Simulation summary

compound  space group  observed  method  volume [Å³ per atom]
CuGaSTe  Pm  -  PBE+D3(BJ)  23.7
triclinic ordered Si0.5Ge0.5S2O6  No. 2  -  r2SCAN  12.6
In3Cu5O4  P2  -  PBE  17.3
vacancy-ordered double perovskite Rb2HfCl6  -  -  PBEsol  28.0
hexagonal ScCu2N2I  No. 187  -  PET-MAD-S 1.6 (machine-learned potential)  14.4
monoclinic In2SbBi  No. 11  -  PBEsol  28.4
zinc-blende GaSb  -  -  SevenNet-l3i5 (machine-learned potential)  29.3
ScAlO3  R3c  ScAlO3 (Pnma): volume = 9.30 Å³/atom (293 K, diffraction)  SevenNet-0+D3(BJ) (machine-learned potential)  9.8
orthorhombic Sb2Se3  No. 62  volume = 27.09 Å³/atom (diffraction)  PBE+D3(BJ)  26.4
hexagonal HfNi2Sb  No. 194  -  r2SCAN  15.5
rhombohedral ordered PdTe0.25Se1.75  No. 146  -  PBEsol  20.0
tetragonal SiS2  I-42d  volume = 21.34 Å³/atom (diffraction)  revPBE  24.2
karrooite (MgTi2O5)  Cmcm  volume = 11.37 Å³/atom (diffraction)  rigid-ion Morse (force field)  11.6
monoclinic SnSi2Ge3C6  No. 8  -  PBEsol  12.1
Hf2ZrSe4Te2  C2/m  -  rev-vdW-DF2  27.4
orthorhombic ordered Ba1.5Sr0.5ZrO4  No. 38  -  SevenNet-0 (machine-learned potential)  17.1